NaTaS$_3$ (space group #160), at 2 GPa / MACE-MPA-0 (machine-learned potential) / mean atomic volume 22.4 Å^3/atom
Mg$_3$Al$_2$O$_6$ (space group #160), +0.8% (0001) biaxial strain / DFT (PBEsol) / (0001) out-of-plane strain -0.570 %
In$_2$TeSe, isolated sheet, in-plane ε$_{xx}$ = ε$_{yy}$ = -2% / HSE06@PBE (remark: doubtful) / E$_{vac}$ − E$_{VBM}$ 5.59 eV
VMoC (space group P3m1), -0.5% biaxial strain in the (11-20) plane / DFT (PBE) / unit-cell edge length a 2.973 angstrom / c 4.553 angstrom / mass density 7.541 g/cc / average nearest-neighbour interatomic distance 2.048 angstrom / minimum first-shell coordination distance d$_{min}$ of V 2.019 angstrom / longest V bond length in the first coordination shell 2.027 angstrom
TaNb2C3 (space group Cm) / r2SCAN meta-GGA / mass density 9.965 g/cc / average nearest-neighbour interatomic distance 2.234 angstrom / unit-cell edge length a 11.98 angstrom / unit cell dimension b 3.108 angstrom / c 7.590 angstrom / lattice angle β of the conventional cell 108.1 deg
SrPbCrNbO$_6$ (space group #216), -2.25% (001) biaxial strain / DFT (PBEsol) / magnetic moment per atom 0.30 Bohr magnetons per atom
MgSnZn$_2$O$_4$ (space group #12), at 8 GPa / r2SCAN meta-GGA / unit-cell edge length a 9.974 angstrom / unit cell dimension b 3.000 angstrom / c 5.956 angstrom / mass density 6.377 g/cc / average nearest-neighbour interatomic distance 2.089 angstrom / minimum first-shell coordination distance d$_{min}$ of Mg 2.100 angstrom
WSSe (space group #160) / HSE06@PBE / calculated min. direct gap 2.389 eV [lab value: WSSe (alloy, P63/mmc): optical gap 1.77 eV (1 layer, micro-photoluminescence peak)]
β-tin nitride / DFT (PBE) / unit-cell edge length a 8.939 angstrom / c 3.472 angstrom / mass density 5.698 g/cc / average nearest-neighbour interatomic distance 2.052 angstrom [lab value: Sn3N4 (γ, spinel, Fd-3m): density 7.42 g/cm³]
Ag$_2$ClF (space group #123) / PET-MAD-S 1.6 (machine-learned potential) / elastic stiffness constant C$_{11}$ 57.71 GPa / elastic stiffness constant C$_{12}$ 56.50 GPa / elastic stiffness constant C$_{13}$ 44.13 GPa / elastic stiffness constant C$_{33}$ 109.4 GPa / elastic stiffness constant C$_{44}$ -1.52 GPa
HfTiSi$_4$ (space group #38) / SevenNet-0 (machine-learned potential) / mean atomic volume 15.5 Å^3/atom
zinc-blende SiGe (space group #216), (001)-plane biaxial strain: +1.5%, cell clamped out of plane / HSE06 hybrid DFT / calculated min. direct gap 1.781 eV